| Crystal | Space group | Case | Theory | Remark | Result | experiment |
|---|---|---|---|---|---|---|
| tantalum tungsten sulfide (Ta₄WS₈) | P3̄m1, #164 | - | PBE+D3(BJ) | - | near-Fermi-level density of states (DOS, window half-width ≈ 0.4 eV) 0.469 states/eV per atom | - |
| NaMnHfF7 | Cmcm | - | r²SCAN | - | net magnetic moment μ 0.50 Bohr magnetons per atom | - |
| In2PAs | Pm | +1% biaxial strain in the (001) plane | MS2 | - | calculated Eg (direct) 0.406 eV | - |
| ordered Cu₃Al₀.₅Ga₀.₅ | Pmm2, #25 | lattice fixed to that of Cu₆AlSn | PBEsol | - | near-Fermi-level density of states (DOS, window half-width ≈ 0.2 eV) 0.337 states/eV per atom | - |
| TaNbAsP | Imm2 | -0.8% biaxial strain in the (100) plane | PET-MAD-S 1.6 (machine-learned potential) | - | V/N 16.5 Å3/atom | - |
| Al₄In₂N₅P | P3m1, #156 | - | PBEsol | - | V/N 13.5 Å3/atom | - |
| intermetallic CoCuIn₃ | P3m1, #156 | - | MACE-MPA-0 (machine-learned potential) | - | E_form 0.01 eV/atom | - |
| zinc tin sulfide (ZnSnS₂) | R3̄m, #166 | - | WC | - | compression modulus 79 GPa | - |
| sodium sulphide | P4₂/mnm, #136 | - | r2SCAN+D3(BJ) | doubtful | ρ_calc 1.634 g/cm^3 | Na2S (Fm-3m): density 1.856 g/cm³ (293 K) |
| Pb₃Se₂Te | P3̄m1, #164 | - | PET-OMat-S (machine-learned potential) | - | V/N 31.8 Å3/atom | - |
| ordered Si₀.₅Ge₀.₅ | P6₃mc, #186 | (112̄0) plane strained biaxially by -4.5% | PBEsol | - | unit-cell parameter a 3.824 Å; cell length c 12.30 Å; ρ_calc 4.136 g/cm^3; average nearest-neighbor distance 2.334 Å; shortest Si–X distance (X in the first shell) 2.324 Å; distance from silicon to the furthest atom in its first coordination sphere 2.358 Å | - |
| carbon | - | sheet, -0.5% equibiaxial in-plane strain | LDA | - | strain energy Es 1.763 meV atom⁻¹; average in-plane stress σ2D (+ tensile, − compressive) -2.205 N/m | - |
| SnW₂TaSe₃S₅ | P3m1, #156 | - | PBE+D3(BJ) | - | ρ_calc 7.446 g/cm^3; average nearest-neighbor distance 2.505 Å; unit-cell parameter a 3.315 Å; cell length c 24.95 Å; ⟨d⟩ from the W site to its 6 NNs 2.468 Å | - |
| SnSi₂Ge₃ | I4̄m2, #119 | - | revPBE | - | energy difference ΔE with respect to the C222 ordered configuration 2.108 meV atom⁻¹ | - |
| ordered In₀.₅Al₁.₅O₃ | R3̄, #148 | - | r²SCAN | - | E_form -2.81 eV/atom | - |
| ordered In₀.₅Ga₀.₅Se | - | sheet | PBEsol | - | average in-plane Young's modulus of the sheet 59.14 N/m | - |
| Pb2ZrTiO6 | P4mm | -3.6% biaxial strain in the (100) plane, other dimensions held | PBE | doubtful | CBM effective mass 0.82 m_0 | - |
| VTiGe₂Si₂ | F222, #22 | [001]–[100] shear strain: +3.38% | rSCAN | - | near-Fermi-level density of states (DOS, window half-width ≈ 0.2 eV) 0.339 states/eV per atom | - |
| LiH | Fm-3m | -3.6% biaxial strain in the (111) plane | PBEsol | - | V/N 7.4 Å3/atom | unstrained LiH (Fm-3m): volume 8.45 Å³/atom (diffraction) |
| titanium orthosilicate | Cmmm, #65 | (001) plane strained biaxially by -0.75% | PBEsol | - | lowest q = 0 optical phonon frequency ν_opt (minus sign if imaginary) 110.3 cm^-1 | - |
| lanthanum diiodide | - | sheet, +1.6% equibiaxial in-plane strain | PBEsol | - | average nearest-neighbor distance 3.344 Å; out-of-plane distance between the outermost atoms 3.699 Å; shortest I–X distance (X in the first shell) 3.344 Å; distance from iodine to the furthest atom in its first coordination sphere 3.940 Å | - |
| ordered Mg₀.₃₇₅Cd₀.₆₂₅Te | Amm2, #38 | Amm2 configuration, 38% heteroatomic pairs | PET-MAD-S 1.6+D3(BJ) (machine-learned potential) | - | energy relative to the Amm2 ordering with 54% unlike pairs 1.312 meV atom⁻¹ | - |
| WZ gallium(III) arsenide | - | - | LDA | - | V/N 22.3 Å3/atom | GaAs (F-43m): volume 22.59 Å³/atom (diffraction) |
| ordered Ga₀.₅In₁.₅O₃ | R3, #146 | - | LDA | - | V/N 11.6 Å3/atom | - |